Compound; Symmetry; System; measured; Functional; Remark; Result
AlCuIrCo; I-4m2, #119; -; -; LDA; doubtful: it includes the strain energy of another functional's geometry; ΔHf -0.2 eV/atom
ZnGeN2; R3m; -; ZnGeN2 (Pna21): highest zone-centre phonon = 785.9 cm⁻¹ (single crystal, polarized micro-Raman); PET-OMAD-S (machine-learned potential); without LO-TO splitting; highest-frequency Γ mode without LO–TO splitting 761 cm⁻¹
CoNi2B3; Amm2; +3% biaxial strain in the (001) plane; -; GGA-PBE; -; atomic volume 8 Å^3/atom
BeCd2ZnSe4; Pm; -; -; HSE06@PBE; -; calculated band gap 1.7 eV
Bi8Te9; R-3m, #166; (0001) in-plane biaxial strain of +1.5%; -; PET-MAD-S 1.6+D3(BJ) (machine-learned potential); -; "strain-induced change in total energy 2.180 meV per atom; average in-plane stress (σxx + σyy)/2 (tensile > 0) 0.658 GPa"
PbGeCS; P3m1, #156; -; -; PBE+D3(BJ); -; ΔHf 0.4 eV/atom
alpha-lithium metaborate; -; -0.75% [001] uniaxial strain; unstrained LiBO2 (P21/c): optical gap = 7.56 eV (vacuum-UV transmission cutoff); HSE06@PBE; -; calculated band gap 7.5 eV
Fe9Ir3B4; Pm; -; -; GGA-PBE; -; maximum local spin moment 2.530 μB
Co3Ca2As4; I4/mmm, #139; -; -; GGA-PBE; -; ΔHf -0.6 eV/atom
Al2AsSb; R3m, #160; -; -; PW91; doubtful: it includes the strain energy of another functional's geometry; ΔHf -0.3 eV/atom
ZrGeO4; R-3m; -; -; SCAN; -; calculated Eg (direct) 5.126 eV
defect chalcopyrite mercury thiogallate; -; -; -; GGA-PBEsol; -; electron band mass 0.18 m0
Hf2Si3C5; R3m, #160; -; -; LDA; -; ΔHf 0.4 eV/atom
27R-silicon carbide; -; -; volume = 10.34 Å³/atom (27-layer polytype, diffraction); non-SCC DFTB (tight binding); -; atomic volume 11 Å^3/atom
CaF2 (calcium fluoride); Fm-3m, #225; (001) in-plane biaxial strain of -2.4%; unstrained CaF2 (fluorite, Fm-3m): band gap = 12.2 eV (low temperature); GW (G0W0 from PBE); -; calculated band gap 10.7 eV
TiAg2Cs2Se4; P42/mcm, #132; -; -; GGA-PBEsol; -; ΔHf -0.9 eV/atom
AlGaO3; R3m, #160; -; AlGaO3 (alloy, R-3c): band gap = 6.45 eV (film, XPS energy-loss onset); mBJ; -; calculated band gap 5.2 eV
TiWSi2; Pmc21, #26; -; -; r²SCAN; -; "lattice parameter along the a axis 3.906 Å; lattice parameter b 4.830 Å; c 6.061 Å; density 8.360 g/cm³; mean nearest-neighbour (NN) spacing 2.481 Å; smallest first-neighbour distance of tungsten 2.516 Å"
VLiF3; R-3, #148; -; -; revTPSS; -; calculated band gap 2.5 eV
Al2GaSb3; P3m1, #156; at a pressure of 4 GPa; -; GGA-PBEsol; without LO-TO splitting; highest-frequency Γ mode without LO–TO splitting 347 cm⁻¹
beta-tin; I41/amd, #141; -; volume = 27.06 Å³/atom (298 K, diffraction); SevenNet-l3i5 (machine-learned potential); -; atomic volume 28 Å^3/atom
SnHfSe4; P-3m1, #164; -; -; MACE-MPA-0 (machine-learned potential); doubtful: it includes the strain energy of another functional's geometry; ΔHf -0.8 eV/atom
Hg2SrCO; P3m1, #156; -; -; GGA-PBEsol; -; density of states within about 0.2 eV of the Fermi energy 0.230 states/eV per atom
ferroselite (iron diselenide); -; (010) in-plane biaxial strain of -1%; -; GGA-PBE; -; "strain-induced change in total energy 3.351 meV per atom; average in-plane stress (σxx + σyy)/2 (tensile > 0) -3.116 GPa"
Zr2LaNaO6; P4/mmm, #123; at a pressure of 12 GPa; -; GGA-PBE; doubtful; electron band mass 0.60 m0
MoSeTe; P-6m2, #187; -; -; PBE+D3(BJ); -; "single-crystal elastic constant C13 15.11 GPa; single-crystal elastic constant C33 69.09 GPa; single-crystal elastic constant C44 26.50 GPa; ν_VRH 0.192"
TiMoS4; P-6m2; -; -; LDA; -; lowest ω_opt(Γ) (< 0 if imaginary) 36.61 cm⁻¹
HfTiO4 (hafnium titanate); Cmmm, #65; -; -; LDA; -; atomic volume 11 Å^3/atom
HfNiGeSi; Pmn21; -1.2% biaxial strain in the (010) plane; -; GGA-PBEsol; -; "density of states within about 0.2 eV of the Fermi energy 0.289 states/eV per atom; strain-induced change in total energy 2.967 meV per atom; average in-plane stress (σxx + σyy)/2 (tensile > 0) -2.761 GPa"
AsGa2Al3N6; Cm, #8; -; -; MACE-MPA-0 (machine-learned potential); -; atomic volume 12 Å^3/atom
ReMnCa3S7; I4mm, #107; -; -; revPBE; -; "density of states within about 0.4 eV of the Fermi energy 0.427 states/eV per atom; spin polarization around the Fermi energy 23.20 %; maximum local spin moment 3.261 μB"
elpasolite YNaCs2Br6; Fm-3m, #225; -; volume = 36.12 Å³/atom (diffraction); PBE+SOC; -; atomic volume 38 Å^3/atom